{"formula": "HgIn₂S₄", "sg": "I4̄", "lab value": "HgIn2S4 (spinel, Fd-3m): density = 5.815 g/cm³ (X-ray density)", "xc": "r²SCAN", "density [g/cm³]": 5.057, "mean distance to the nearest neighbour [Å]": 2.493, "lattice constant a [Å]": 5.726, "lattice constant c [Å]": 11.19, "mean distance from the In site to its 4 nearest neighbours [Å]": 2.480}
{"formula": "rock-salt AgCl", "case": "-2% (111) biaxial strain", "lab value": "unstrained AgCl (Fm-3m): volume = 21.33 Å³/atom (diffraction)", "xc": "PBE+D3(BJ)", "volume [Å³/atom]": 21}
{"formula": "CrB-type SiY", "case": "+2.4% (100) biaxial strain", "xc": "RPBE", "volume [Å³/atom]": 23}
{"formula": "ordered InSe₀.₅S₀.₅", "case": "nanosheet", "xc": "HSE06@PBE", "calculated band gap [eV]": 2.6}
{"formula": "ordered ScGa₀.₅Al₀.₅O₃", "sg": "Cm", "xc": "GGA-PBEsol", "volume [Å³/atom]": 11}
{"formula": "ordered Ga₀.₇₅Al₀.₂₅P", "sg": "Cm", "case": "+3% (001) biaxial strain", "xc": "MACE-MPA-0 (machine-learned potential)", "energy relative to the unstrained cell [meV/atom]": 16.85, "mean in-plane stress, positive in tension [GPa]": 4.176}
{"formula": "ordered CuIn₀.₅Al₀.₅O₂", "sg": "C2/m", "case": "uniaxial strain ∥ [100]: +1%", "xc": "GGA-PBEsol", "longest distance from Al to its first shell of neighbours [Å]": 1.973}
{"formula": "B₂NP", "case": "nanosheet, in-plane εxx = εyy = +1.5%", "xc": "WC", "electron affinity [eV]": 3.3}